Calculated properties

According to hybrid DFT (HSE06), FeNbO$_{4}$ (C2/m, no. 12) has a theoretical minimum direct energy gap of 3.83 eV. As measured, FeNbO4 (alloy, Pbcn) has a band gap of 2.08 eV (photoelectrochemical spectral response).
At the hybrid DFT (HSE06) level, α-quartz GeO$_{2}$ shows a theoretical minimum direct energy gap of 5.58 eV, a theoretical density of 4.11 g/cc and an E$_{compound}$ − E$_{competing}$ phases of 11 meV/atom. When it is measured, the band gap is 6.6 eV (hexagonal, quartz type) and the density is 4.25 g/cm³ (hexagonal, 298 K).